Q: What does PBE give for CaGa2GeTe [No. 186]?
A: The volume is 27.2 Å^3/atom.

Task: estimate the PBE result for SSb2SeTe [No. 11].
Answer: volume 30.6 Å^3/atom

Task: estimate the PET-OMAD-S+D3(BJ) (machine-learned potential) result for As3Ga5P2 [No. 44].
Answer: volume 21.0 Å^3/atom

Experiment gives O2Sn (P42/mnm) a volume of 11.97 Å³/atom (diffraction).
Q: What does PET-MAD-S 1.6+D3(BJ) (machine-learned potential) give for rutile O2Sn?
A: The volume is 12.0 Å^3/atom.

Task: estimate the SevenNet-0 (machine-learned potential) result for Hf3N5Zr2 [No. 12].
Answer: volume 11.9 Å^3/atom

Q: What does PBE+D3(BJ) give for GaInSSe [No. 160]?
A: The volume is 25.2 Å^3/atom.

Task: estimate the PET-OMAD-S+D3(BJ) (machine-learned potential) result for InAlPAs [Pmm2].
Answer: volume 23.4 Å^3/atom

Q: What does LDA give for GaSb-I?
A: The volume is 27.8 Å^3/atom.